Calculated properties

Task: estimate the HSE06 hybrid DFT result for triclinic Bi4O24SbSr8Ta3 in P-1, triclinic.
Answer: calculated E_gap with SO coupling 2.78 eV, crystal density 7.32 g/cm^3 and signed distance to the hull of all other phases (positive above) 34 meV atom⁻¹

Q: What does r2SCAN's bands with HSE06's correction to the gap (with spin-orbit coupling) give for cinnabar-type HgTe (temperature: 300, carriers: electrons, doping: 19)?
A: The calculated E_gap with SO coupling is 0.91 eV.
In the lab, HgTe (F-43m) shows a band gap of 0 eV (a semimetal, at an unstated temperature).

Task: estimate the derived from HSE06 and from r2SCAN's bands with HSE06's correction to the gap (with spin-orbit coupling) result for PtI2 in P21/c (temperature: 300, carriers: electrons, doping: 19).
Answer: calculated E_gap with SO coupling 1.46 eV

Task: estimate the derived from HSE06 and from r2SCAN's bands with HSE06's correction to the gap (with spin-orbit coupling) result for CuAu-ordered AlCuSe2 (temperature: 300, carriers: holes, doping: 19).
Answer: calculated E_gap with SO coupling 1.87 eV
In experiments on AlCuSe2 (I-42d), the band gap is 2.67 eV (direct).

Q: What does HSE06, changed by as much as spin-orbit coupling changes PBE's give for TlBi3O4I2 in Amm2 (gap: HSE06, wavelength: 1550, thickness: 500)?
A: The calculated E_gap with SO coupling is 1.94 eV.

Q: What does derived from HSE06 and from r2SCAN's bands fitted to HSE06's (with spin-orbit coupling) give for hexagonal KNbS2 in P63/mmc, hexagonal (temperature: 300, bands: hse06, carriers: holes, doping: 19)?
A: The calculated E_gap with SO coupling is 1.38 eV.

Q: What does r2SCAN's bands with HSE06's correction to the gap (with spin-orbit coupling) give for orthorhombic ordered AuBr0.5Cl0.5 in Pmma, orthorhombic (temperature: 300, carriers: holes, doping: 19)?
A: The calculated E_gap with SO coupling is 2.51 eV.

Task: estimate the derived from HSE06+D3 and from r2SCAN's bands fitted to HSE06's (with spin-orbit coupling) result for tetragonal BeTe in P4/nmm, tetragonal (temperature: 300, bands: hse06, carriers: holes, doping: 19).
Answer: calculated E_gap with SO coupling 1.82 eV
As measured, BeTe (F-43m) has a band gap of 2.8 eV (indirect).

Task: estimate the derived from HSE06 and from r2SCAN's bands with HSE06's correction to the gap (with spin-orbit coupling) result for SiBrCl in P21/m (temperature: 300, carriers: holes, doping: 19).
Answer: calculated E_gap with SO coupling 2.65 eV

Task: estimate the derived from HSE06 and from r2SCAN's bands with HSE06's correction to the gap (with spin-orbit coupling) result for RbCuMgSe2 in I-4m2 (temperature: 300, carriers: holes, doping: 19).
Answer: calculated E_gap with SO coupling 2.42 eV

Task: estimate the derived from HSE06 and from r2SCAN's bands fitted to HSE06's (with spin-orbit coupling) result for Pd2BrCl3 in P1 (temperature: 300, bands: hse06, carriers: holes, doping: 19).
Answer: calculated E_gap with SO coupling 1.86 eV

Q: What does derived from HSE06 and from r2SCAN's bands fitted to HSE06's (with spin-orbit coupling) give for γ-N4Sn3?
A: The calculated E_gap with SO coupling is 1.77 eV.
When it is measured, the band gap is 1.6 eV (powder, soft X-ray absorption and emission spectroscopy).

Task: estimate the derived from HSE06 and from r2SCAN's bands fitted to HSE06's (with spin-orbit coupling) result for monoclinic Ba2CdHgTe4 in P21/m, monoclinic (temperature: 300, bands: hse06, carriers: electrons, doping: 19).
Answer: calculated E_gap with SO coupling 1.52 eV

Task: estimate the derived from HSE06 and from r2SCAN's bands with HSE06's correction to the gap (with spin-orbit coupling) result for tetragonal Ga2MgTe4 in I-4, tetragonal (temperature: 300, carriers: electrons, doping: 19).
Answer: calculated E_gap with SO coupling 1.91 eV

Task: estimate the derived from HSE06 and from r2SCAN's bands fitted to HSE06's (with spin-orbit coupling) result for rhombohedral CaLi4S2Se in R-3m, rhombohedral (temperature: 300, bands: hse06, carriers: holes, doping: 19).
Answer: calculated E_gap with SO coupling 3.80 eV

Q: What does derived from HSE06 and from r2SCAN's bands fitted to HSE06's (with spin-orbit coupling) give for hexagonal ordered Mg0.5Hg0.5O in P63/mmc, hexagonal (temperature: 300, bands: hse06, carriers: holes, doping: 19)?
A: The calculated E_gap with SO coupling is 3.16 eV.

Q: What does r2SCAN's bands with HSE06's correction to the gap (with spin-orbit coupling) give for rhombohedral InNaSe2 in R-3m, rhombohedral (temperature: 600, carriers: electrons, doping: 19)?
A: The calculated E_gap with SO coupling is 1.80 eV.

Task: estimate the derived from HSE06 and from r2SCAN's bands fitted to HSE06's (with spin-orbit coupling) result for γ-Cl2Pd in P21/c, monoclinic (temperature: 300, bands: hse06, carriers: holes, doping: 19).
Answer: calculated E_gap with SO coupling 2.08 eV

Task: estimate the r2SCAN's bands with HSE06's correction to the gap (with spin-orbit coupling) result for orthorhombic Ho2S2Se in Immm, orthorhombic (remark: 4f levels left out).
Answer: calculated E_gap with SO coupling 2.56 eV

Q: What does derived from HSE06 and from r2SCAN's bands fitted to HSE06's (with spin-orbit coupling) give for rhombohedral Cl6NbTl in R-3, rhombohedral (temperature: 300, bands: hse06, carriers: holes, doping: 19)?
A: The calculated E_gap with SO coupling is 3.09 eV.

Q: What does r2SCAN's bands with HSE06's correction to the gap (with spin-orbit coupling) give for hexagonal FLaSe in P63/mmc, hexagonal (temperature: 300, carriers: holes, doping: 19)?
A: The calculated E_gap with SO coupling is 2.48 eV.
In the lab, it shows a band gap of 2.81 eV (powder, diffuse reflectance).

Task: estimate the derived from HSE06 and from r2SCAN's bands fitted to HSE06's (with spin-orbit coupling) result for monoclinic BCuSSe in Cc, monoclinic (temperature: 300, bands: hse06, carriers: holes, doping: 19).
Answer: calculated E_gap with SO coupling 2.36 eV

Task: estimate the derived from HSE06 and from r2SCAN's bands fitted to HSE06's (with spin-orbit coupling) result for hexagonal AsClHg3S4 in P63mc, hexagonal (temperature: 300, bands: hse06, carriers: electrons, doping: 19).
Answer: calculated E_gap with SO coupling 2.21 eV
As measured, AsClHg3S4 (P63mc) has an optical gap of 2.41 eV (taken as an indirect gap, at room temperature, from a Tauc plot of absorption, on a single crystal).

Task: estimate the r2SCAN's bands with HSE06's correction to the gap (with spin-orbit coupling) result for tetragonal ordered CuI0.5Br0.5 in P-4m2, tetragonal (temperature: 300, carriers: holes, doping: 19).
Answer: calculated E_gap with SO coupling 2.24 eV

Q: What does derived from HSE06 and from r2SCAN's bands fitted to HSE06's (with spin-orbit coupling) give for GeSeS in Cc (temperature: 300, bands: hse06, carriers: holes, doping: 19)?
A: The calculated E_gap with SO coupling is 3.10 eV.

Task: estimate the derived from HSE06 and from r2SCAN's bands fitted to HSE06's (with spin-orbit coupling) result for rhombohedral BaTiO3 in R3m (temperature: 300, bands: hse06, carriers: holes, doping: 19).
Answer: calculated E_gap with SO coupling 4.09 eV
Experimentally, BaTiO3 (tetragonal, P4mm) has a band gap of 3.3 eV.

Task: estimate the derived from HSE06 and from r2SCAN's bands fitted to HSE06's (with spin-orbit coupling) result for rhombohedral GeI2Sc2 in R-3m, rhombohedral.
Answer: calculated E_gap with SO coupling 0.26 eV

Q: What does derived from HSE06 and from r2SCAN's bands fitted to HSE06's (with spin-orbit coupling) give for HgZn4Te5 in I-4 (temperature: 300, bands: hse06, carriers: electrons, doping: 19)?
A: The calculated E_gap with SO coupling is 1.48 eV.

Task: estimate the r2SCAN's bands with HSE06's correction to the gap (with spin-orbit coupling) result for CaMgSn2O6 in R3 (temperature: 300, carriers: electrons, doping: 19).
Answer: calculated E_gap with SO coupling 4.46 eV